First-principles data

TM predicts that Al3BP3Sb (P3m1) (at 2 GPa) has a volume per atom of 19.3 Å³/atom.
r2SCAN50 predicts that SC16 GaAs has a volume per atom of 20.4 Å³/atom. Measurements on GaAs (F-43m) find a volume of 22.59 Å³/atom (diffraction).
BEEF-vdW gives Ba2NF (R-3m) (at 4 GPa) a volume per atom of 22.2 Å³/atom.
SevenNet-0 (machine-learned potential) gives PbTi2SnO6 (Amm2, No. 38) (+2.4% (001) biaxial strain) a volume per atom of 14.1 Å³/atom.
DFT (PBEsol) gives TlSiP (R3m) a volume per atom of 24.4 Å³/atom.
PBEsol+D3(BJ) gives wurtzite CdSe (+1% (10-10) biaxial strain) a volume per atom of 27.6 Å³/atom. In experiments on unstrained CdSe (P63mc), the volume is 28.05 Å³/atom (diffraction).
HISS gives Mo4Si2CN (P-3m1, No. 164) a volume per atom of 12.2 Å³/atom.
PET-OMAD-S (machine-learned potential) gives CoAl2 (Fm-3m) a volume per atom of 14.7 Å³/atom.
PET-OMAD-S (machine-learned potential) gives Pb2GeSi2 (R-3m, No. 166) a volume per atom of 26.6 Å³/atom.
r2SCAN meta-GGA gives half-Heusler ZrPdSn (+1% (111) biaxial strain) a volume per atom of 21.7 Å³/atom. In the lab, unstrained ZrPdSn (F-43m) shows a volume of 21.05 Å³/atom (diffraction).
vdW-DF-cx predicts that CrCu3 (Fm-3m, No. 225) (remark: not the ground state) has a volume per atom of 12.1 Å³/atom.
Tersoff (force field) predicts that SiGe (R3, No. 146) has a volume per atom of 19.6 Å³/atom.
WC gives CuNiBi2In8 (I4/mmm, No. 139) a volume per atom of 25.5 Å³/atom.
SCAN+rVV10 gives Sn2SeS3 (R-3m, No. 166) a volume per atom of 24.1 Å³/atom.
r2SCAN meta-GGA gives CsTlGeCl5Br (Imm2) a volume per atom of 29.3 Å³/atom.
r2SCAN meta-GGA predicts that MgBeAsH (P3m1, No. 156) has a volume per atom of 13.0 Å³/atom.